ordered ZnTe0.2Se0.8 (space group I-4m2) by G0W0 with spin-orbit coupling → calculated band gap 2.16 eV
cinnabar (mercury sulfide) by r2SCAN+rVV10 → bulk modulus K 25 GPa [expt.: bulk modulus 19.4 GPa (cinnabar, powder, compressibility data)]
ScNiCu2 (space group R-3m) by DFT (r2SCAN) → calculated band gap 0.00 eV
ordered Mg0.25Cd0.75S (space group P-43m) by Boltzmann equation in the hybrid HSE06 → κC/(κP + κC) at 300 K (phonon BTE, HSE06) 1.60 %, anisotropy factor κ_lat(max)/κ_lat(min) at T = 300 K from the BTE with the HSE06 hybrid functional 1.00, lowest directional lattice thermal conductivity at 300 K from the Boltzmann transport equation with HSE06 10.13 W/m·K, average phonon linewidth-to-frequency ratio at 300 K from the Boltzmann transport equation with HSE06 1.65 %, average lattice thermal conductivity at 300 K (HSE06) 10.1 W/m·K